{"compound": "cubic perovskite potassium magnesium hydride", "system": "[111] axis strained uniaxially by -2.25%", "method": "DFT (PBEsol)", "V/N [Å3/atom]": 12.3, "lab value": "unstrained KMgH3 (Pm-3m): volume = 13.04 Å³/atom (diffraction)"}